Compound & Space group & Case & lab value & Theory & Result \\
\hline
Th$_{3}$Ir$_{3}$O$_{11}$ & Pn$\bar{3}$ & - & - & r²SCAN & D$_{calc}$ 11.76 g/cm3; signed distance to the hull of all other phases (positive above) 208 meV per atom; cohesive energy (E$_{coh}$) 6.57 eV per atom; density of states at the Fermi level 0.30 per eV per atom \\
Cr$_{2}$Te$_{4}$O$_{11}$ & P2$_{1}$ & - & - & r²SCAN & net magnetic moment μ 0.00 μ_B/atom \\
RaAc$_{11}$Sb$_{4}$Te$_{8}$ & Pmmm & - & - & r²SCAN+rVV10 & ΔH$_{f}$ -1.72 eV per atom \\
Mg2CrN3 & P-1 & (-111) surface & - & r²SCAN & work function φ 3.75 eV \\
HfIrAs & P$\bar{6}$2m & - & - & r²SCAN & ΔH$_{f}$ -0.80 eV per atom \\
TaGeAs & C2/m & - & - & r²SCAN & G 82 GPa; elastic modulus (E) 202 GPa \\
TaPd2 & Cmcm & - & - & r²SCAN & D$_{calc}$ 13.91 g/cm3; signed distance to the hull of all other phases (positive above) 18 meV per atom; cohesive energy (E$_{coh}$) 5.82 eV per atom; density of states at the Fermi level 0.47 per eV per atom \\
Na2PtCuAl4Ge2 & P4/nmm & - & - & r²SCAN & incompressibility 55 GPa \\
CsCuMoS4 & I-4 & - & - & r²SCAN & net magnetic moment μ 0.00 μ_B/atom \\
Sc$_{2}$Hf$_{3}$N$_{6}$ & R$\bar{3}$m & - & - & r²SCAN+rVV10 & net magnetic moment μ 0.00 μ_B/atom \\
Ta$_{2}$MoO$_{6}$ & C2/m & - & - & r²SCAN+U & largest atomic magnetic moment 2.40 μB; saturation magnetization 0.00 T; lowest energy among non-FM spin configurations, referenced to FM -2.1 meV per magnetic atom \\
Fe & Fmmm & - & Fe (bcc, Im-3m): saturation magnetisation = 2.202 T (extrapolated to 0 K); Fe (γ, Fm-3m): ordered moment = 0.7 μB (for Fe, neutron diffraction) & r²SCAN & largest atomic magnetic moment 3.01 μB; saturation magnetization 2.54 T; absolute spin polarisation at the Fermi level 64 %; lowest energy among non-FM spin configurations, referenced to FM 39 meV per magnetic atom \\
TlBi$_{7}$V$_{8}$O$_{32}$ & P2 & - & - & r²SCAN & mean atomic volume 13.2 Å³ per atom \\
CsAsS$_{3}$ & C2/m & - & - & r²SCAN+rVV10 & ΔH$_{f}$ -0.66 eV per atom \\
CaMgInSiAs & P3m1 & - & - & r²SCAN & net magnetic moment μ 0.00 μ_B/atom \\
MgPtV$_{2}$O$_{8}$(001) surface & C2/m & on: cation & - & r²SCAN+U & energy change upon H$_{2}$O adsorption on a metal or metalloid ion -1.41 eV; energy change upon NH$_{3}$ adsorption on a metal or metalloid ion -1.46 eV; relative energy of adsorption ΔE$_{ad}$(H$_{2}$O) − ΔE$_{ad}$(NH$_{3}$) at a surface metal or metalloid ion 0.05 eV \\
Cu$_{2}$B$_{2}$SeS$_{3}$ & C2 & - & - & r²SCAN & ΔH$_{f}$ -0.38 eV per atom \\
In$_{8}$Te & P$\bar{3}$m1 & - & - & r²SCAN+rVV10 & net magnetic moment μ 0.00 μ_B/atom \\
TaGaSn(001) surface & P4/nmm & - & - & r²SCAN & work function φ 4.15 eV \\
Sc$_{5}$Co$_{4}$Ni$_{4}$Si$_{2}$ & I4$_{1}$/a & - & - & r²SCAN & net magnetic moment μ 0.24 μ_B/atom \\
Hf(BH$_{4}$)$_{2}$F$_{2}$ & I$\bar{4}$ & - & - & r²SCAN+rVV10 & D$_{calc}$ 2.96 g/cm3; signed distance to the hull of all other phases (positive above) 90 meV per atom; cohesive energy (E$_{coh}$) 3.92 eV per atom \\
In4SeS5 & Pmmn & - & - & r²SCAN+rVV10 & net magnetic moment μ 0.00 μ_B/atom \\
Sc2O2Te & I4/mmm & - & - & r²SCAN & incompressibility 98 GPa \\
germanium(IV) oxide (GeO$_{2}$) & Ia$\bar{3}$ & - & GeO2 (P42/mnm): volume = 9.21 Å³/atom (diffraction) & r²SCAN & mean atomic volume 13.2 Å³ per atom \\
sodium carbodiimide (Na$_{2}$CN$_{2}$) & C2/m & - & - & r²SCAN & mean atomic volume 12.8 Å³ per atom \\
CsSc6Se8 & P2/m & - & - & r²SCAN & ΔH$_{f}$ -1.89 eV per atom \\
SrPdO$_{3}$ & Pnma & - & - & r²SCAN+rVV10 & ΔH$_{f}$ -1.71 eV per atom \\
Ti$_{2}$RuCu$_{2}$ & I4/mmm & - & - & r²SCAN & ΔH$_{f}$ -0.39 eV per atom \\
radium telluride (RaTe) & Pm$\bar{3}$m & - & - & r²SCAN+rVV10 & mean atomic volume 40.0 Å³ per atom \\
Sc$_{4}$IrGa$_{12}$ & Im$\bar{3}$m & - & - & r²SCAN & mean atomic volume 16.9 Å³ per atom \\
Sc3ZrC2NHF & R3m & - & - & r²SCAN & ΔH$_{f}$ -1.59 eV per atom \\
AgC12As4N12F31 & P1 & - & - & HSE06+D3 & ΔH$_{f}$ -1.24 eV per atom \\